[r2SCAN+rVV10] hexagonal potassium fluoride [P6₃/mmc, no. 194]: volume = 18.4 Å³/atom; vs expt.: KF (Fm-3m): volume 19.11 Å³/atom (diffraction)
[r²SCAN] orthorhombic Y₅AgAlBi [Fmmm, no. 69]: formation energy = -0.50 eV/atom
[r²SCAN] orthorhombic PtZn₂Al₄ [Cmcm, no. 63]: net magnetic moment = 0.00 μB/atom
[r²SCAN] PrRuGe [P4/nmm]: volume = 21.6 Å³/atom
[r2SCAN+rVV10] cubic Re₃As₇(411) surface [Im3̄m, no. 229]: work function = 4.85 eV
[band alignment in G0W0 (on r2SCAN's bands)] zinc-blende beryllium polonide(110) surface [F4̄3m, no. 216]: ionisation energy by G0W0 = 5.70 eV
[HSE] BN [F-43m]: net magnetic moment = 0.00 μB/atom
[r²SCAN] tetragonal Pt₅Sn₂ [P4/mmm, no. 123]: formation energy = -0.39 eV/atom
[r²SCAN] orthorhombic Sr₂ScGaSe₅ [Cmc2₁, no. 36]: volume = 26.1 Å³/atom
[r²SCAN] Hf6Pt8N3 [P-3], no spin: formation energy = -1.11 eV/atom
[r²SCAN] orthorhombic Cd₂Au₂O₇ [Imma, no. 74]: bulk modulus = 169 GPa
[r²SCAN] orthorhombic Nb₆ZnC₃Sb₂ [Cmcm, no. 63]: volume = 15.4 Å³/atom
[the study of adsorption in HSE06+D4 (starting from r2SCAN's structures)] orthorhombic yttrium molybdate(100) surface [Pbcn, no. 60]: adsorption energy of OH by HSE06+D4 = 2.10 eV
[r²SCAN] Ca2LaYGa2O8 [Pmc21], (100) surface: surface energy = 1.14 J/m2
[r²SCAN] Cu5O [I4/mmm]: formation energy = -0.13 eV/atom
[r²SCAN] cubic Ni₆OsZn [Fm3̄m, no. 225]: shear modulus = 103 GPa, Young's modulus = 266 GPa
[HSE] orthorhombic Sr₂RuO₅ [Pnma, no. 62]: computed band gap = 1.54 eV
[r2SCAN+rVV10] monoclinic RbSiF₅(111̄) surface [P2₁/c, no. 14]: surface energy = 0.27 J/m2
[r2SCAN+rVV10, against HSE06's band edges] Zr2O2SeS [P4/nmm], interstitial H: defect's donor level, below the conduction-band bottom = 0.11 eV, defect's acceptor level, above the valence-band top = 1.25 eV, defect's deepest level, from the nearer band edge = 0.11 eV, formation energy of interstitial H⁺ at the valence-band top = 1.46 eV
[r2SCAN+rVV10] Ba9Bi2Te6 [P21/c], (010) surface (remark: may be polar): surface energy = 0.59 J/m2
[RPBE] tetragonal FePt₂(001) surface [I4/mmm, no. 139], slab: large: adsorption energy of O by RPBE = 1.88 eV
[r2SCAN+rVV10] orthorhombic Bi₂In₃S₇ [Cmc2₁, no. 36]: bulk modulus = 60 GPa
[r²SCAN] triclinic Ba₁₆HfOsW₆O₄₀ [P1, no. 1]: bulk modulus = 81 GPa
[r²SCAN] hexagonal CsTa₃S₆(0001) surface [P6₃/mcm, no. 193]: surface energy = 0.24 J/m2